Calculated properties

HSEsol run on monoclinic Sc4HfTiIr6 [C2/m], +1% equibiaxial strain in (100) finished: average volume per atom = 16.2 Å^3/atom
PBEsol run on orthorhombic PtRh2Cd [Cmmm] finished: transverse elastic wave velocity in the polycrystal = 2.471 km s⁻¹, elastic Debye temperature θD = 334.6 K
PBEsol run on tetragonal Ba3Ga2O6 [I4/mmm] finished: bulk modulus B = 107 GPa
EV93 run on Cd3ZnSe3Te [Pm], -2.4% biaxial strain in the (010) plane, other dimensions held finished: calculated band gap = 1.48 eV
LDA run on rhombohedral Ga2Al2P3Sb [R3m], shear strain of +4.5% between the [0001] and [1-100] directions finished: strain energy = 5.427 meV/atom, shearing stress = 1.805 GPa
PET-OMat-S (machine-learned potential) run on orthorhombic Nb2Mo3Si [Cmmm] finished: ΔEf = -0.12 eV per atom
SevenNet-0 (machine-learned potential) run on GeSi3C3Sn [Cm] finished: min. optical phonon freq. at Γ (imag. as negative) = 130.2 cm⁻¹
PBEsol run on VFe2Ni [P4/mmm], at 2.5 GPa (remark: doubtful) finished: net magnetic moment μ = 0.60 μB per atom
r2SCAN run on K5AuBr4 [C2/m], on the lattice of K5AuCl4 finished: ⟨dNN⟩ = 3.179 Å, mean distance d_avg of the 6 nearest atoms from the Br site = 3.180 Å
r2SCAN run on hexagonal Ti4C2GeCd [P-6m2] finished: 300 K lattice-scattering resistivity in the basal plane = 14.62 μΩ·cm, ρph(300 K) along c = 66.23 μΩ·cm, electron-phonon coupling strength λ = 0.235, mean free path of electrons at 300 K = 9.077 nm
PBEsol run on orthorhombic WPt [Pmma] finished: ΔEf = -0.27 eV per atom
HSE06 run on tetragonal K2MoCl4Br2 [I4/mmm] finished: calculated band gap = 1.35 eV
r2SCAN run on orthorhombic LaSc2In2N5 [Imm2] finished: calculated density = 6.582 g cm⁻³, ⟨dNN⟩ = 2.266 Å, unit-cell parameter a = 3.339 Å, b-axis length = 4.729 Å, c-axis length = 16.88 Å, mean distance d_avg of the 6 nearest atoms from the La site = 2.503 Å
PET-MAD-S 1.6 (machine-learned potential) run on BaSeI [Immm] finished: bulk modulus B = 18 GPa
HSE06 run on tetragonal Ge3Si2C [I-4m2], +1% (001) biaxial strain, out-of-plane dimension fixed (remark: doubtful) finished: calculated Eg^dir = 0.219 eV
PBEsol run on tetragonal BaMg2AuZn [I4mm] finished: average volume per atom = 24.7 Å^3/atom
PBEsol run on orthorhombic Be2Mg2STe3 [Pmm2] (remark: without LO-TO splitting) finished: highest-frequency Γ mode without LO–TO splitting = 500 cm⁻¹
r2SCAN+rVV10 run on hexagonal NiTaP2 [P63/mmc] finished: average volume per atom = 13.9 Å^3/atom
PBEsol run on Zn3HgSSeTe2 [Cm] finished: bulk modulus B = 56 GPa
MACE-MPA-0 (machine-learned potential) run on CaPtLi2 [P4/mmm] finished: average volume per atom = 19.6 Å^3/atom
r2SCAN+SOC run on cubic Zr3Te [Pm-3m] (remark: doubtful) finished: average Fermi velocity = 3.563 10⁵ m/s
LAK run on Ti2FeIr2PdAl2 [P-4m2], -2% biaxial strain in the (001) plane finished: DOS near EF (about ±0.2 eV) = 0.377 states/eV per atom, spin polarisation near the Fermi level = 27.15 %, largest atomic spin magnetic moment = 1.778 μ_B
PBEsol run on RuCo2Si3 [P4/mmm] finished: bulk modulus B = 252 GPa
PET-OMat-S (machine-learned potential) run on rhombohedral GaIn6P2As5 [R3m] finished: average volume per atom = 27.9 Å^3/atom
HSE06 run on orthorhombic KAg2 [Imma] finished: min. optical phonon freq. at Γ (imag. as negative) = 43.09 cm⁻¹
r2SCAN run on orthorhombic InAlPSb [Pmm2] finished: calculated band gap = 0.61 eV
PBEsol run on trigonal FrAu3S2 [P-3m1] finished: ΔEf = -0.43 eV per atom
LDA run on monoclinic In2AlGaS4 [C2] finished: average volume per atom = 23.5 Å^3/atom
HSE12s+SOC run on Pt4GaSn [P4/mmm] finished: calculated band gap = 0.00 eV
r2SCAN run on MnCo5As [P4/mmm] (remark: doubtful: it relaxed to a cell whose proportions differ from the given one's by over 8%) finished: ΔEf = 0.11 eV per atom
LDA run on hexagonal SrPd2Al3 [P6/mmm] finished: ΔEf = -0.72 eV per atom
r2SCAN run on monoclinic Te3SeO8 [C2], pressurized to 2 GPa finished: average volume per atom = 14.1 Å^3/atom; vs experiment: Te3SeO8 (P-1) at ambient pressure: volume 14.64 Å³/atom (diffraction)